Computed values

Q: What does DFT (PBEsol) give for ordered Ta0.5Nb0.5O2 [Pmmm]?
A: The density of states N(E) averaged over approximately EF ± 0.4 eV is 0.430 states/eV per atom.

Q: What does DFT (PBE) give for Fe4O3F5 [Amm2] (remark: doubtful)?
A: The density of states N(E) averaged over approximately EF ± 0.4 eV is 0.351 states/eV per atom and the electron spin polarization in an energy window around EF is -6.50 %.

Q: What does DFT (PBE) give for ordered Hf0.25Ti0.75Si [P2_1/m]?
A: The density of states N(E) averaged over approximately EF ± 0.4 eV is 0.401 states/eV per atom.

In experiments on FePd (CuAuI type, P4/mmm), the ordered moment is 2.85 μB (for Fe).
Task: estimate the DFT (r2SCAN) result for FePd [R-3m] (FM state).
Answer: density of states N(E) averaged over approximately EF ± 0.4 eV 0.779 states/eV per atom, electron spin polarization in an energy window around EF -66.42 % and largest on-site spin moment 3.095 μB

Task: estimate the DFT (r2SCAN) result for ordered FeS0.5Se0.5 [P2_1/m].
Answer: density of states N(E) averaged over approximately EF ± 0.4 eV 0.340 states/eV per atom and largest on-site spin moment 3.058 μB

Measurements on Na2IrO3 (C2/m) find an ordered moment of 0.22 μB (for Ir, at a low temperature, by neutron diffraction, on a single crystal).
Task: estimate the DFT (r2SCAN) result for alpha-Na2IrO3.
Answer: density of states N(E) averaged over approximately EF ± 0.4 eV 0.348 states/eV per atom, electron spin polarization in an energy window around EF -66.60 % and largest on-site spin moment 0.613 μB

Task: estimate the DFT-LDA result for Ti3MoSi2C6 [C2] ((001) plane strained biaxially by +2%, remaining dimensions unchanged).
Answer: density of states N(E) averaged over approximately EF ± 0.4 eV 0.479 states/eV per atom

Q: What does DFT-LDA give for CrNbN2 [P4/mmm] (ISPIN = 1)?
A: The density of states N(E) averaged over approximately EF ± 0.4 eV is 0.964 states/eV per atom and the energy difference ΔE relative to the ferromagnetically initialised solution is 241.3 meV per Cr atom.

Q: What does vdW-DF-C09 give for Ba2La2CuO6 [I4/mmm] (remark: doubtful)?
A: The density of states N(E) averaged over approximately EF ± 0.4 eV is 0.099 states/eV per atom.

Task: estimate the GFN1-xTB (tight binding) result for NbW3S8 [P-6m2] (under uniaxial strain of -1% in the [0001] direction).
Answer: density of states N(E) averaged over approximately EF ± 0.4 eV 0.261 states/eV per atom, energy relative to the unstrained structure 0.486 meV atom⁻¹ and uniaxial tensile stress (negative in compression) -0.908 GPa

Task: estimate the DFT (PBE) result for CaMnSnO4 [Imma] (under uniaxial strain of +3% in the [100] direction) (remark: doubtful).
Answer: density of states N(E) averaged over approximately EF ± 0.4 eV 0.095 states/eV per atom and electron spin polarization in an energy window around EF 62.13 %

Task: estimate the DFT (PBEsol) result for WSnS2Te2 [Imm2] ((100) in-plane biaxial strain of +0.5%).
Answer: density of states N(E) averaged over approximately EF ± 0.4 eV 0.450 states/eV per atom, energy relative to the unstrained structure 0.116 meV atom⁻¹ and ⟨σ∥⟩ (tension positive) 0.201 GPa